Calculated properties

Crystal, Symmetry, Case, Method, Result, measured
BaSrRu2O6, "Amm2, no. 38", under biaxial strain of +0.5% in the (010) plane, rSCAN, average DOS within approximately ±0.2 eV of the Fermi level 0.555 states/eV per atom, -
Mo2TaN3, "P-3m1, no. 164", at 1.5 GPa, GGA-PBEsol, average DOS within approximately ±0.2 eV of the Fermi level 0.518 states/eV per atom, -
NbZrTi2Si4, "Pmmm, no. 47", -, GGA-PBE, average DOS within approximately ±0.2 eV of the Fermi level 0.537 states/eV per atom, -
C15 CaAl2, "Fd-3m, no. 227", -, SCAN, average DOS within approximately ±0.2 eV of the Fermi level 0.446 states/eV per atom, -
kotulskite (PdTe), P63/mmc, -, WC, average DOS within approximately ±0.2 eV of the Fermi level 0.477 states/eV per atom; average Fermi velocity 5.974 10⁵ m/s, -
PbTiN2, "R-3m, no. 166", at 15 GPa, GGA-PBE, average DOS within approximately ±0.2 eV of the Fermi level 0.135 states/eV per atom, -
RbFeCl3, "P63/mmc, no. 194", under biaxial strain of +2% in the (0001) plane, DFT-LDA, average DOS within approximately ±0.2 eV of the Fermi level 1.147 states/eV per atom; spin polarization ratio near the Fermi energy -100 %; maximum atom-resolved spin moment 3.418 Bohr magnetons, "unstrained RbFeCl3 (P63/mmc): ordered moment = 2 μB (for Fe, 1.6 K, neutron powder diffraction)"
FeB-type TiSi, "Pnma, no. 62", -, r²SCAN, average DOS within approximately ±0.2 eV of the Fermi level 0.258 states/eV per atom, -
NbMo3N4, "P-6m2, no. 187", under biaxial strain of +1% in the (10-10) plane, GGA-PBEsol, average DOS within approximately ±0.2 eV of the Fermi level 0.348 states/eV per atom; strain energy E_s 4.579 meV/atom; average in-plane stress (tensile positive) 7.499 GPa, -
WPb2, P6222, -, DFT-LDA, average DOS within approximately ±0.2 eV of the Fermi level 0.717 states/eV per atom, -
InBSb2, "R3m, no. 160", -, GGA-PBE, average DOS within approximately ±0.2 eV of the Fermi level 0.212 states/eV per atom; average Fermi velocity 4.597 10⁵ m/s, -
simple cubic As, -, -, DFT-LDA, average DOS within approximately ±0.2 eV of the Fermi level 0.422 states/eV per atom, -
PbTiS3, Pm-3m, -, GGA-PBEsol, average DOS within approximately ±0.2 eV of the Fermi level 0.321 states/eV per atom, -
CoPt2Ni2Si4, P3m1, -1% uniaxial strain along [0001], GGA-PBEsol, "average DOS within approximately ±0.2 eV of the Fermi level 0.481 states/eV per atom; strain energy E_s 0.851 meV/atom; uniaxial stress (+ tensile, − compressive) -1.818 GPa", -
CoCu2Al6, "P-3m1, no. 164", -, r²SCAN, average DOS within approximately ±0.2 eV of the Fermi level 0.375 states/eV per atom, -
eta-AuSn4, Ccce, -3.6% biaxial strain in the (100) plane, GGA-PBE, average DOS within approximately ±0.2 eV of the Fermi level 0.423 states/eV per atom; strain energy E_s 20.05 meV/atom; average in-plane stress (tensile positive) -3.467 GPa, -